DFT results

Gd2 Mo1 O6 (#121) by r2SCAN -> V/N 14.8 Å3/atom
Co1 Nb15 (#65), uniaxially strained by -0.8% along [010] by PET-MAD-S 1.6 (machine-learned potential) -> V/N 17.6 Å3/atom
As1 Co2 In1 P1 (#42) by PBEsol -> V/N 14.5 Å3/atom
ordered Sr0.2Ca0.8Ag (#123), biaxial ε_∥ = +1%, (001) plane by PET-OMat-S (machine-learned potential) -> V/N 26.9 Å3/atom
Ag1 Al1 Cl6 Fr1 K1 (#216) by HSE06 -> V/N 26.9 Å3/atom
Fe1 Li1 Nb1 Sn1 (#216) by optB86b-vdW -> V/N 14.4 Å3/atom
C1 N2 Zn1 (#166), uniaxially strained by +2% along [1-100] by rev-vdW-DF2 -> V/N 10.8 Å3/atom; vs experiment: unstrained C1 N2 Zn1 (I-42d): volume = 13.16 Å³/atom (293 K, diffraction)
La4HfZrO10 (Amm2) by r2SCAN -> V/N 17.6 Å3/atom
C7 Si2 Sn7 (#156) by SevenNet-l3i5 (machine-learned potential) (remark: doubtful: it relaxed to a cell whose proportions differ from the given one's by over 8%) -> V/N 17.7 Å3/atom
Ag1 Au3 Hg4 S4 (#2) by HSE06 -> V/N 26.1 Å3/atom
Fe2 Ni5 Pt1 (#65), biaxial ε_∥ = +1%, (001) plane by CHGNet 0.3.0 (machine-learned potential) -> V/N 11.7 Å3/atom
Al1 Mg2 Zn1 (#99) by LDA -> V/N 17.7 Å3/atom
Ag1 Ga1 Te2 (#122), uniaxially strained by -0.5% along [110] by CHGNet 0.3.0 (machine-learned potential) (remark: doubtful: it relaxed to a cell whose proportions differ from the given one's by over 8%) -> V/N 31.0 Å3/atom; vs experiment: unstrained Ag1 Ga1 Te2 (I-42d): volume = 29.51 Å³/atom (diffraction)
As1 Ga2 In2 P3 (#6) by r2SCAN+D3(BJ) -> V/N 23.3 Å3/atom
Pd1 Sn3 (#64), biaxial ε_∥ = +2%, (100) plane by PET-OMat-S (machine-learned potential) -> V/N 24.2 Å3/atom; vs experiment: unstrained Pd1 Sn3 (Cmce): volume = 22.45 Å³/atom (diffraction)
Cu1 Nb4 Rh1 W2 (#166) by HSE06 -> V/N 16.2 Å3/atom